First-principles data

| compound | space group | case | observed | functional | result |
|---|---|---|---|---|---|
| rhombohedral NiF3 | R-3c | - | - | DFT (r2SCAN) | volume 10.7 Å³/atom |
| ZnHfN2 | P3m1 | start: r²SCAN | - | G0W0@r2SCAN | least direct gap by G0W0 from r2SCAN 3.76 eV; excess of the least direct gap over the band gap by G0W0 from r2SCAN 0.38 eV |
| LiLu5Se8 | Cm | - | - | r2SCAN+rVV10 | volume 25.2 Å³/atom |
| Li4BaSrTe4 | P2/m | - | - | HSEsol | formation energy -1.49 eV/atom |
| YCu4Fe3O12 | Im-3 | - | - | DFT (r2SCAN) | formation energy -1.33 eV/atom |
| B9O | C2/m | - | - | hybrid DFT (HSE06) | theoretical least direct gap 2.78 eV |
| V2BeB2 | P4/mbm | - | - | DFT (r2SCAN) | density 4.96 g/cm³; energy above competing phases 139 meV/atom; cohesive energy 5.70 eV/atom; states at Fermi level 0.60 per eV per atom |
| CuCoF6 | Imma | - | - | r2SCAN+U | density 3.10 g/cm³; energy above competing phases 28 meV/atom |
| ullmannite-type BiIrSe | - | - | - | DFT (r2SCAN) | shear modulus 76 GPa; Young's modulus 191 GPa |
| MnPdSi | P-62m | - | - | DFT-PBE | theoretical band gap 0.00 eV |
| CaMg4ZnP4 | P3m1 | - | - | DFT (r2SCAN) | net magnetic moment 0.00 μB/atom |
| AgCoCl2 | P-3m1 | - | - | r2SCAN+rVV10 | formation energy -0.52 eV/atom |
| PbGeTeS | Pmn21 | - | - | DFT-PBE | volume 27.9 Å³/atom |
| CsCaCl3 | R-3c | - | CsCaCl3 (Pm-3m): density 2.9 g/cm³ | r2SCAN+rVV10 | density 3.00 g/cm³; energy above competing phases -19 meV/atom; cohesive energy 4.08 eV/atom |
| Ba3Al2O5Cl2 | I4/mmm | - | - | DFT (r2SCAN) | volume 16.5 Å³/atom |
| Ti6InAlN2 | P4/mmm | - | - | DFT (r2SCAN) | formation energy -1.00 eV/atom |
| alpha-LiAlH4 | P21/c | - | volume 11.47 Å³/atom (diffraction) | DFT (r2SCAN) | volume 11.2 Å³/atom |
| Hg3Te2I2 | C2 | - | Hg3Te2I2 (C2/c): band gap 1.93 eV | hybrid DFT (HSE06) | theoretical band gap 2.31 eV |
| Mn2RhO6 | C2/m | - | - | DFT (LDA) | net magnetic moment 0.00 μB/atom |
| Ca2CuO3 | Immm | - | ordered moment 0.09 μB (quasi one-dimensional corner-sharing Cu-O chain structure, single crystal, for Cu, zero-field muon spin relaxation) | HSE06+D3 | largest atomic moment 0.64 μB; magnetisation 0.00 T |
| RbCrS2 | R-3m | - | - | r2SCAN+rVV10 | volume 21.3 Å³/atom |
| Ni3Zn2B | Immm | - | - | DFT (r2SCAN) | mismatch between the filled Ni d states and palladium's 0.40 eV |
| EuGe2-type BaSi2 | - | - | density 4.26 g/cm³ (high-pressure form, EuGe2 type) | DFT (r2SCAN) | density 4.20 g/cm³; energy above competing phases 31 meV/atom; cohesive energy 4.22 eV/atom; states at Fermi level 0.28 per eV per atom |
| Na3ScI2Br4 | C2/c | - | - | hybrid DFT (HSE06) | theoretical least direct gap 3.99 eV |